First-principles data

According to PBE, ClSbSr2 [P3m1, trigonal] has a calculated band gap of 1.27 eV. At the PBE level, SnSiO4 [P2] shows a density of 3.679 g/cm³, a mean distance to the nearest neighbour of 1.724 Å, a lattice constant a of 5.853 Å, a lattice constant b of 5.144 Å, a lattice constant c of 9.484 Å and a β of the conventional cell of 91.58 °. At the HSE06@PBE level, Br3Cl3Rb2Te [R3m, rhombohedral] (+4.5% strain applied along the [11-20] axis) shows a calculated smallest direct gap of 3.143 eV. According to GFN1-xTB (tight binding), ordered In0.75Ga0.25N [Pm, monoclinic] has a volume of 16.1 Å³ per atom. At the SevenNet-0 (machine-learned potential) level, O7P2V [P21, monoclinic] (biaxially strained by +2.4% in the (100) plane) shows a volume of 13.7 Å³ per atom. Experimentally, unstrained O7P2V (P21) has a volume of 12.38 Å³/atom (diffraction). According to PBE, AlAsBiP [Pmm2, orthorhombic] (remark: doubtful) has a density of states within about 0.2 eV of the Fermi level of 0.185 states/eV per atom. According to HSE06, HLuS [P4/nmm, tetragonal] (cell parameters taken from LaSH) has a calculated band gap of 2.02 eV. According to PBE, Al3GaO8Zn2 [Cm, monoclinic] (-2% strain applied along the [001] axis) has an energy relative to the unstrained cell of 2.145 meV/atom and a uniaxial stress, positive in tension of -3.183 GPa. At the PBE level, AuCd2CuPb2 [F222, orthorhombic] (+1.5% strain applied along the [001] axis) (remark: doubtful) shows a mean transverse strain of -0.422 %. According to PET-OMat-S (machine-learned potential), HfGeSi2O8 [Pmmm] has a bulk modulus of 224 GPa. At the HSEsol level, CaCoO6Si2 [C2/c, monoclinic] (non-spin-polarized) (remark: doubtful) shows a calculated band gap of 0.00 eV. According to r2SCAN, Ge2HfO8Zr [C2/m, monoclinic] (uniaxial ε_[010] = +1.5%, ε_⊥ = 0) has a hole mass (harmonic mean over directions) of 1.711 m_e. At the rigid-ion Morse (force field) level, Zn4GeSiO8 [P3m1] shows a lowest optical phonon at the zone centre (negative if imaginary) of 48.56 cm⁻¹. According to PBE, C14 Laves phase Fe2Nb (biaxially strained by -1% in the (0001) plane) has a lattice constant a of 4.746 Å, a lattice constant c of 7.895 Å, a density of 8.823 g/cm³, a mean distance to the nearest neighbour of 2.507 Å, a shortest distance from Nb to its first shell of neighbours of 2.787 Å and a longest distance from Nb to its first shell of neighbours of 2.931 Å. Measurements on unstrained Fe2Nb (MgZn2 type, P63/mmc) find a = 4.82, c = 7.87 Å (inclusions in sintered Nd-Fe-B magnet). At the vdW-DF2 level, PtS4Zr [P2/m, monoclinic] (biaxially strained by +1.5% in the (100) plane) shows a hole mass (harmonic mean over directions) of 0.705 m_e. According to PBE, Li6NBr3 [I4/m] (started as I4/m) has a lattice constant a of 6.354 Å, a lattice constant c of 8.919 Å, a density of 2.724 g/cm³, a mean distance to the nearest neighbour of 2.148 Å and a shortest distance from Li to another atom of 1.904 Å. At the MACE-MPA-0 (machine-learned potential) level, GeHf2O8Si [Pm, monoclinic] shows a bulk modulus of 210 GPa. According to r2SCAN, TaVMoO8 [Cm] (-1.5% biaxial strain in the (100) plane) has a volume of 13.1 Å³ per atom. According to PBE, CdMgS4Zn2 [P3m1, trigonal] (uniaxial ε_[11-20] = +1.5%, ε_⊥ = 0) has a mean distance to the nearest neighbour of 2.405 Å, a shortest distance from Zn to its first shell of neighbours of 2.353 Å and a longest distance from Zn to its first shell of neighbours of 2.427 Å. At the TPSS level, ordered Hf0.4Zr0.6O2 [R-3m, rhombohedral] shows a calculated band gap of 3.59 eV. According to PBE, ordered Cd0.2Hg0.8S [I-4m2, tetragonal] (+1.5% strain applied along the [110] axis) has a lattice constant a of 4.258 Å, a lattice constant c of 29.68 Å, a density of 6.637 g/cm³, a mean distance to the nearest neighbour of 2.593 Å, a shortest distance from S to its first shell of neighbours of 2.576 Å and a longest distance from S to its first shell of neighbours of 2.601 Å. At the WC level, Al3AsP2 [I-4m2, tetragonal] shows a calculated smallest direct gap of 1.748 eV. According to PET-MAD-S 1.6 (machine-learned potential), B12PbSi [P4/mmm, tetragonal] has a volume of 10.2 Å³ per atom. According to rSCAN, RuSi2 [Fm-3m, cubic] has a volume of 14.9 Å³ per atom. At the optB88-vdW level, tetragonal rutile stannic oxide (+1.6% strain applied along the [001] axis) shows a volume of 13.0 Å³ per atom. Experimentally, unstrained SnO2 (P42/mnm) has a volume of 11.92 Å³/atom (diffraction). According to PBEsol, hexagonal zinc(II) sulfide (uniaxial ε_[11-20] = -3%, ε_⊥ = 0) has a mean distance to the nearest neighbour of 2.295 Å, a shortest distance from S to its first shell of neighbours of 2.295 Å and a longest distance from S to its first shell of neighbours of 2.304 Å. According to PBE, Al10DyFe2 [Cmcm, orthorhombic] has a volume of 15.6 Å³ per atom. At the PBE level, SiC2 [P-3m1] shows a calculated band gap of 0.20 eV. According to PBE, CaGa2P2 [P63/mmc, hexagonal] has an elastic constant C33 of 121.0 GPa, an elastic constant C44 of 43.59 GPa, a Poisson's ratio (Hill average) of 0.204, a longitudinal speed of sound in a polycrystal of 5.794 km/s, a transverse speed of sound in a polycrystal of 3.532 km/s and an elastic Debye temperature of 418.1 K. At the LDA level, Al6CoCu [P-6m2, hexagonal] shows a density of states within about 0.2 eV of the Fermi level of 0.384 states/eV per atom. At the PBEsol level, AlGa6InN8 [Cm, monoclinic] (-3% strain applied along the [100] axis) shows an electron effective mass of 0.17 electron masses. According to PET-MAD-S 1.6 (machine-learned potential), Cd2P2Pb [P-4m2, tetragonal] has a shear modulus (Hill average) of 14.00 GPa, a Young's modulus (Hill average) of 38.99 GPa, an elastic constant C11 of 96.85 GPa, an elastic constant C12 of 39.23 GPa, an elastic constant C13 of 42.23 GPa and an elastic constant C33 of 105.8 GPa.